{"compound": "NbSi7C8", "space_group": "P-4m2", "system": "neutral Si vacancy (site 3 of 3), 64-atom cell, from the pure elements", "method": "r2SCAN+D3(BJ)-ATM+SOC", "formation energy [eV]": 4.59}
{"compound": "Hf3Pt2NiAl3", "space_group": "P-62m", "system": "(10-10) surface plane, 12.2-Å-thick slab", "method": "LDA", "theoretical band gap [eV]": 0.00}
{"compound": "CsTl2NbTe4", "space_group": "I-42m", "system": "(100) surface plane, 16.4-Å-thick slab", "method": "HSE06", "electron affinity [eV]": 3.68}
{"compound": "In2Ga4Te3S3", "space_group": "Cm", "system": "atomically thin sheet, layer count 2", "method": "r2SCAN+D3(BJ)", "remark": "doubtful", "electron affinity [eV]": 4.50}
{"compound": "ditungsten trinitride", "space_group": "P6_3/mmc", "system": "nitrogen-site arsenic (3-fold site), 1 in every 24 substituted", "method": "rVV10", "density of states within about 0.4 eV of the Fermi level [states/eV per atom]": 0.359}
{"compound": "InGa2P2Sb", "space_group": "Imm2", "system": "(100) surface plane, 8.1-Å-thick slab", "method": "PBEsol", "electron affinity [eV]": 4.05}
{"compound": "Zr2Sn", "space_group": "P4/nmm", "system": "(100) surface plane, 4.1-Å-thick slab", "method": "PBEsol", "density of states within about 0.2 eV of the Fermi level [states/eV per atom]": 1.536}
{"compound": "RbGeF2Cl", "space_group": "P21/m", "system": "(010) surface, 9.0 Å film", "method": "HISS", "theoretical smallest direct gap [eV]": 5.188}
{"compound": "YSeF", "space_group": "Pnma", "system": "S substituting for Se, 1 in 8", "method": "PBEsol", "lattice constant a [Å]": 11.36, "lattice constant b [Å]": 4.037, "lattice constant c [Å]": 5.525, "mean distance from the doped site to its 5 nearest neighbours [Å]": 2.810, "change in volume per atom [%]": -0.764}
{"compound": "MnFe2Co8Ni", "space_group": "Cmm2", "method": "PBEsol", "remark": "doubtful", "magnetic moment [μB/atom]": 1.12}
{"compound": "CrGaSe3", "space_group": "Cmc2_1", "system": "atomically thin sheet, layer count 1", "method": "LDA", "remark": "doubtful: it includes the strain energy of another functional's geometry", "formation energy [eV/atom]": -0.47}
{"compound": "Cr3Al4", "space_group": "I4/mmm", "system": "(100) surface plane, 4.5-Å-thick slab", "method": "r2SCAN", "remark": "doubtful", "work function [eV]": 3.85}
{"compound": "Rb2Ni3S4", "space_group": "Fmmm", "system": "(110) surface plane, 7.5-Å-thick slab", "method": "PBEsol", "remark": "doubtful", "surface energy [J/m2]": 0.85}
{"compound": "TaMo3Se4Te4", "space_group": "P1", "system": "neutral selenium vacancy defect (site 2 of 4), simulation box of 24 atoms", "method": "r2SCAN+rVV10", "density of states within about 0.4 eV of the Fermi level [states/eV per atom]": 0.153}
{"compound": "CoSnF6", "space_group": "R-3", "system": "(10-10) surface plane, 4.5-Å-thick slab", "method": "WC", "magnetic moment [μB/atom]": 0.38}
{"compound": "Zn7S4Se3", "space_group": "R3m", "method": "HSE12s", "theoretical widest gap near the Fermi level [eV]": 2.771, "theoretical gap between filled and empty levels [eV]": 2.771}
{"compound": "Nb2RhS6", "space_group": "C2/m", "method": "rVV10", "lowest optical phonon at the zone centre (negative if imaginary) [cm⁻¹]": 82.24}
{"compound": "ZrPdIn2", "space_group": "P4/mmm", "system": "neutral indium antisite on the palladium site, simulation box of 32 atoms", "method": "HSE06", "density of states within about 0.4 eV of the Fermi level [states/eV per atom]": 0.325}
{"compound": "Ag3PS4", "space_group": "Pmn21", "experiment": "optical gap = 2.43 eV (at room temperature, by diffuse reflectance)", "method": "PBEsol", "theoretical widest gap near the Fermi level [eV]": 0.978, "theoretical gap between filled and empty levels [eV]": 0.978}
{"compound": "Hg2Zn8S2Te3Se5", "space_group": "C2", "method": "HSE06", "median energy of the optical transitions [eV]": 5.749}
{"compound": "B19 MoRh", "space_group": "Pmma", "system": "(100) surface, 11.0 Å film", "method": "r2SCAN", "work function [eV]": 4.66}
{"compound": "ordered AgCl0.5Br0.5", "space_group": "Fmm2", "system": "(100) surface plane, 11.2-Å-thick slab", "method": "AM05", "ionization potential [eV]": 6.06}
{"compound": "Mg3Y3CuZnAl", "space_group": "P-6", "method": "vdW-DF3-opt2", "density of states within about 0.4 eV of the Fermi level [states/eV per atom]": 0.791}
{"compound": "NiCu", "space_group": "C2/m", "system": "(001) surface plane, 12.7-Å-thick slab", "method": "r2SCAN", "magnetic moment [μB/atom]": 0.25}